compound  space group  case  method  mean atomic volume [Å^3/atom]  observed
O8Ta3  Pmma  -  r2SCAN  13.4  volume 13.02 Å³/atom (diffraction)
CaN4Th3  P63/mmc  no spin  r2SCAN  17.1  -